First-principles data

| formula | symmetry | system | method | remark | theoretical energy gap [eV] | experimental value |
|---|---|---|---|---|---|---|
| MgRhNiIn | No. 216 | - | PBEsol+DMFT | - | 0.00 | - |
| SrMoTeO6 | No. 149 | keeping the SrMnTeO6 lattice | HSE06 hybrid DFT | - | 1.43 | - |
| Pd5SnPb | No. 123 | - | DFT-LDA | - | 0.00 | - |
| hexagonal-diamond germanium | No. 194 | - | HSE06 hybrid DFT | - | 0.42 | - |
| C7H3AtN4 | No. 4 | pressurized to 1.5 GPa | RS-DDH | - | 3.88 | - |
| CdGa2S2Se2 | No. 1 | keeping the MnGa2S2Se2 lattice | LC-ωPBE | - | 7.83 | unstrained CdGa2S2Se2 (phase not stated): band gap = 2.67 eV (300 K, direct, absorption) |
| NaBaHfNbO6 | No. 216 | - | DFT (PBEsol) | - | 2.44 | - |
| Ta4MoRuC2N4 | No. 8 | +0.5% equibiaxial strain in (001) | r2SCAN meta-GGA | - | 0.00 | - |
| VWAl | P3m1 | - | PBEsol+DMFT | - | 0.00 | - |
| C4H5N3Se5 | No. 2 | - | RS-DDH | - | 1.82 | - |
| HfTeF2 | Pmmn | - | WC | - | 0.28 | - |
| HgZnSe2 | No. 8 | uniaxial [11-20] strain of +1.5% | HSE12 | - | 1.01 | - |
| Hf4NbS8Te2 | No. 156 | uniaxial [11-20] strain of -1% | PBEsol+DMFT | - | 0.00 | - |
| Zn3SiO2F6 | No. 164 | - | CAM-B3LYP | - | 8.48 | - |
| C2H6Cl2STe | P21 | - | r²SCAN+D3(BJ) | - | 2.54 | - |
| C18H4F4N4S4 | No. 2 | - | Hartree-Fock | - | 7.58 | - |
| Rb2InBiI6 | No. 146 | - | HSE06 hybrid DFT | - | 1.67 | - |
| C9H7As3 | P-1 | at 1 GPa | HSE06+D3(BJ) | - | 1.15 | - |
| bismuth(III) fluoride | No. 194 | pressurized to 10 GPa | r2SCAN meta-GGA | - | 6.14 | - |
| cubic perovskite PbSnO3 | Pm-3m | - | DFT (PBEsol) | - | 1.49 | PbSnO3 (Fd-3m): band gap = 2.8 eV (powder, UV-vis diffuse reflectance) |
| Ba2LaTaO6 | No. 148 | biaxially strained by -1.5% in the (11-20) plane, cell otherwise fixed | mBJ | doubtful: the cells may differ in a second way, such as a distortion that only some of them made, so their differences needn't come from the stated change | 4.94 | - |
| stannite Cu2CdSiTe4 | - | - | DFT (PBEsol) | - | 0.39 | - |
| ScRu2Sb2 | No. 139 | - | DFT (PBEsol) | - | 0.00 | - |
| Ba3Sc4O9 | No. 148 | -3% equibiaxial strain in (0001) | HSE06 hybrid DFT | - | 5.01 | - |